First-principles data

[r2SCAN meta-GGA] tetragonal La2SbO2 (space group I4/mmm, No. 139): volume per atom = 23.1 Å3/atom
[r²SCAN+rVV10] rhombohedral Rh3Se8 (space group R-3, No. 148): volume per atom = 19.5 Å3/atom [observed: volume 19.29 Å³/atom (diffraction)]